First-principles data

PbNa$_2$ClF$_6$ in Fm-3m, No. 225 was studied in DFT (PBEsol), where its volume equals 21 Å³ per atom.
Within PET-OMat-S (machine-learned potential), Cs$_3$LiBrICl$_2$ in P4/mmm, No. 123 is found to have a volume of 46 Å³ per atom.
Within r2SCAN meta-GGA, BeO in P42/mnm (+2% biaxial strain in the (001) plane) is found to have a volume of 7 Å³ per atom. Experiment gives unstrained BeO (P42/mnm) a volume of 6.97 Å³/atom (diffraction).
Within DFT (PBE), PtWTa$_2$Si$_4$ in Pm, No. 6 (-1.5% uniaxial strain parallel to [010]) is found to have a volume of 15 Å³ per atom.